DFT results

- Ga₂AlPAs₂ (Imm2), (010) facet, 5.9 Å thick: MS2 (remark: doubtful: it includes the strain energy of another functional's geometry) surface energy σ 0.8 J/m²
- Mn6Ge2P (P-62m), (10-10) surface, 5.5 Å film: HSEsol workfunction 4.3 eV
- ZrNiGe (Pnma): r2SCAN unit-cell edge length a 6.560 Å, lattice parameter b 3.878 Å, length of lattice vector c 7.330 Å, density ρ 7.927 g/cm3, average nearest-neighbor distance 2.520 Å, minimum nearest-neighbour distance 2.405 Å [expt.: a = 6.553, b = 3.883, c = 7.36 Å (quoted from experiment, on the paper's own axes)]
- half-Heusler HfRhAs, neutral Hf monovacancy (V(Hf)), relative to the pure elements, supercell of 24 atoms: PET-OMat-S (machine-learned potential) E_f 3.9 eV
- CaOBr (C2/m), 2D form, 1L: PBEsol (remark: doubtful: it includes the strain energy of another functional's geometry) ΔHf -2.1 eV atom⁻¹
- V₃Ni (Pm3̄n), In at the Ni position (In(Ni)), substituted fraction x = 1/8: LDA (remark: doubtful: it includes the strain energy of another functional's geometry) ΔE_sub 1.6 eV
- CaIrFeGe2 (I-4m2), (100) surface, 8.1 Å film: PBEsol workfunction 4.1 eV
- Ta₂Nb₂Mn (I4/mmm), (001) facet, 8.1 Å thick: TM workfunction 4.2 eV